crystal & symmetry & system & expt. & method & remark & result \\
\hline
InGaNAs & R3m, No. 160 & -2% biaxial strain parallel to (0001) & - & r2SCAN & doubtful & energy relative to the unstrained cell 8.677 meV/atom \\
TaMnIrAl & F-43m, No. 216 & - & - & PBEsol+DMFT & - & largest lasting moment of a d shell in the paramagnet 0.044 μB; largest instantaneous moment of a d shell 1.703 μB \\
Sn3Si5 & P-43m, No. 215 & - & - & HSE06 & - & formation energy 0.15 eV per atom \\
Ba4BiTe2Br & I4/mmm, No. 139 & - & - & r2SCAN+D4 & - & formation energy -1.95 eV per atom \\
Sn2SSe2Te & P3m1, No. 156 & - & - & rev-vdW-DF2 & - & lowest optical phonon at the zone centre (negative if imaginary) 26.94 cm⁻¹ \\
KNaTl2Cl4 & P2/m, No. 10 & - & - & r2SCAN & - & density 4.250 g/cm³; mean distance to the nearest neighbour 3.020 Å; lattice constant a 7.521 Å; lattice constant b 4.339 Å; lattice constant c 7.746 Å; β of the conventional cell 108.8 ° \\
CaPdCuZn & R3m, No. 160 & - & - & r2SCAN & - & resistivity times mean free path, ρλ (in the basal plane) 9.288 10⁻¹⁶ Ω m²; resistivity times mean free path, ρλ (along c) 18.86 10⁻¹⁶ Ω m² \\
MgBeGe2As4 & I-4, No. 82 & - & - & SOGGA11 & - & volume 22.1 Å³ per atom \\
Hf3Pt2SSe9 & P3m1 & -1% uniaxial strain along [1-100] & - & r2SCAN+rVV10 & - & mean transverse strain 0.282 % \\
Ti3Mo2Co & P4/mmm, No. 123 & - & - & PBEsol & - & bulk modulus 185 GPa \\
Cr7Ge & Pm-3, No. 200 & +1% biaxial strain parallel to (001) & - & GAM & - & density of states within about 0.2 eV of the Fermi level 0.959 states/eV per atom; energy relative to the unstrained cell 3.135 meV/atom; mean in-plane stress, positive in tension 5.446 GPa \\
Al3P2As & I-4m2, No. 119 & - & - & PBEsol & - & hole mass (harmonic mean over directions) 0.303 m_e; shear modulus (Hill average) 43.77 GPa; Young's modulus (Hill average) 111.4 GPa; elastic constant C11 149.1 GPa; elastic constant C12 34.86 GPa \\
Ba2SeH2 & P-3m1, No. 164 & at 8 gigapascals & - & vdW-DF3-opt2 & - & volume 22.6 Å³ per atom \\
KMgSb & P4/nmm, No. 129 & - & a = 4.812, c = 8.202 Å & r2SCAN & - & density 3.207 g/cm³; mean distance to the nearest neighbour 3.157 Å; lattice constant a 4.819 Å; lattice constant c 8.259 Å; mean distance from Sb to its 4 nearest neighbours 2.920 Å \\
HfAg5 & P4/mmm, No. 123 & +2% biaxial strain parallel to (001) & - & HSEsol & - & calculated band gap 0.00 eV \\
AgCu2Br4 & I-4, No. 82 & - & - & GFN1-xTB (tight binding) & - & elastic constant C33 18.33 GPa; elastic constant C44 7.53 GPa; Poisson's ratio (Hill average) 0.320; longitudinal speed of sound in a polycrystal 2.132 km/s; transverse speed of sound in a polycrystal 1.097 km/s; elastic Debye temperature 118.7 K \\
CdI2-type silicon(IV) sulfide & - & +1% uniaxial strain parallel to [11-20] & - & r2SCAN+rVV10 & - & calculated smallest direct gap 2.283 eV \\
wurtzite zinc(II) selenide & - & +1% uniaxial strain parallel to [11-20] & - & PBEsol & - & lowest optical phonon at the zone centre (negative if imaginary) 54.82 cm⁻¹ \\
TaCoGe & P4/nmm, No. 129 & - & - & PBEsol & - & lowest optical phonon at the zone centre (negative if imaginary) 93.57 cm⁻¹ \\
MgMoN2 & P63/mmc & at 6 GPa & - & PET-OMAD-S (machine-learned potential) & - & elastic constant C44 198.6 GPa; Poisson's ratio (Hill average) 0.197; longitudinal speed of sound in a polycrystal 9.272 km/s; transverse speed of sound in a polycrystal 5.693 km/s; elastic Debye temperature 887.9 K \\
Lu2SnSe & R-3m, No. 166 & - & - & PET-OMat-S (machine-learned potential) & without LO-TO splitting & highest zone-center phonon 164 cm⁻¹ \\
InAl2B2N5 & Imm2 & - & - & HSE06 & without LO-TO splitting & highest zone-center phonon 969 cm⁻¹ \\
titanium orthosilicate & I-4, No. 82 & - & - & rigid-ion Morse (force field) & - & lowest optical phonon at the zone centre (negative if imaginary) 80.28 cm⁻¹ \\
Na2PdC2 & P-3m1, No. 164 & - & - & r2SCAN & - & mean lattice thermal conductivity at 300 K 5.459 W/(m K); lattice thermal conductivity across the c axis at 300 K 1.947 W/(m K); lattice thermal conductivity along the c axis at 300 K 12.48 W/(m K); mean lattice thermal conductivity at 300 K with a single isotope of each element 5.537 W/(m K) \\